Simulation summary

Formula & Symmetry & Case & Method & Remark & V/N [Å^3/atom] & measured \\
\hline
AgGaSeS & Pmm2 & 3 + 3 superlattice & HSE06 & - & 23.3 & - \\
BaAg$_2$ZnGe & Imm2, #44 & - & PET-OMat-S (machine-learned potential) & doubtful: it relaxed to a cell whose proportions differ from the given one's by over 8% & 24.0 & - \\
Ti$_2$TaMoGeSi & P4mm, #99 & (1+1) SL & r²SCAN & - & 15.5 & - \\
GeIBr & P3m1, #156 & (1+1) SL & rev-vdW-DF2 & - & 32.5 & - \\
MgZn$_3$Hg$_2$Te$_2$Se$_4$ & Cm, #8 & - & HSE06 & - & 27.6 & - \\
FeMoCoPt & P4/mmm, #123 & (2+2) SL & BEEF-vdW & doubtful & 13.7 & - \\
Co$_4$Pt$_2$Cu$_3$Ni$_3$ & Pmm2, #25 & (1+1) SL & EAM (force field) & - & 11.5 & - \\
beta-MoGe$_2$ & I4/mmm, #139 & - & GGA-PBEsol & - & 14.9 & MoGe2 (Pnma): volume 15.65 Å³/atom (diffraction) \\
Ba$_2$Mg$_4$Au$_2$ZnCd & P4mm, #99 & (1+1) SL & SevenNet-0 (machine-learned potential) & doubtful: it relaxed to a cell whose proportions differ from the given one's by over 8% & 27.4 & - \\
CsMnBr$_3$ & P6$_3$/mmc, #194 & - & SOGGA & not the ground state & 31.1 & volume 32.76 Å³/atom (diffraction) \\
Al$_2$Ga$_2$Se$_3$STe$_2$ & Pm, #6 & (2+2) SL & GGA-PBEsol & - & 27.3 & - \\
K6OSeS & P3m1 & 1 + 1 superlattice & r²SCAN & - & 27.6 & - \\
4H-ZnSe & P63mc & - & Stillinger-Weber (force field) & - & 22.8 & ZnSe (F-43m): volume 22.55 Å³/atom (diffraction) \\
Hf2Fe2Ir2AlGa & P-4m2 & 1 + 1 superlattice & PET-OMat-S (machine-learned potential) & - & 14.8 & - \\
TaVIr$_2$ & P4/mmm, #123 & (3+3) SL & PET-OMat-S (machine-learned potential) & - & 15.0 & - \\
NbMoAs2 & Imm2 & 1 + 1 superlattice & r²SCAN & - & 16.8 & - \\
BaCaHg$_2$Ge$_2$ & P$\bar{3}$m1, #164 & (1+1) SL & r²SCAN & - & 27.0 & - \\
Zr$_2$Nb$_2$AlGa & P4mm, #99 & (1+1) SL & GGA-PBEsol & - & 18.7 & - \\
KGaOTe & Pmm2, #25 & - & r²SCAN & - & 25.7 & - \\
Ti$_3$Ag & Pm$\bar{3}$n, #223 & - & r²SCAN & - & 16.8 & Ti3Ag (P4/mmm): volume 17.31 Å³/atom (diffraction) \\
Zr2CN & P4/mmm & 1 + 1 superlattice & HSE03 & - & 12.4 & - \\
Al2Ga2N2PAs & Cm & 2 + 2 superlattice & MS1 & - & 15.7 & - \\
Sr$_2$LiAgIn$_4$Sn$_2$ & Aem2, #39 & (2+2) SL & PET-OMat-S (machine-learned potential) & - & 27.5 & - \\
ZrTiMn$_2$Co$_2$Ga$_2$ & P$\bar{4}$m2, #115 & (2+2) SL & GGA-PBEsol & - & 12.9 & - \\